| Compound | Space group | Case | Method | Remark | Result | measured |
|---|---|---|---|---|---|---|
| spinel ZnCr2S4 | Fd-3m | - | revPBE | the highest polar mode's | TO phonon at Γ 350 cm⁻¹ | - |
| Bi2MnTe4 (manganese bismuth telluride) | R-3m | - | r²SCANh | - | volume 33.1 Å³/atom | volume 31.69 Å³/atom (diffraction) |
| gray arsenic | - | - | PBE+D3 | - | lattice constant a 3.782 Å; lattice constant c 10.140 Å | a = 3.75, c = 10.5 Å (A7 (arsenic type), R-3m) |
| linnaeite (tricobalt tetrasulfide) | - | - | B3LYP | - | formation energy -0.61 eV/atom | formation enthalpy -347.5 kJ/mol (linnaeite, 298 K) |
| MnI2 | P-3m1 | - | MS2 | - | formation energy -0.59 eV/atom | formation enthalpy -248 kJ/mol (298 K) |
| sulvanite Cu3S4V | P-43m | with r2SCAN cell and atomic positions | HSE06 with spin-orbit coupling | - | calculated least direct gap 2.38 eV | - |
| A15 vanadium-gallium | Pm-3n | - | revPBE+D3 | - | longitudinal speed of sound 5.78 km/s; transverse speed of sound 2.21 km/s; Debye temperature 315 K | Debye temperature 302 K (calorimetric) |
| cubic cobalt(II,III) oxide | - | - | BLYP | - | formation energy -1.16 eV/atom | formation enthalpy -891 kJ/mol (298 K) |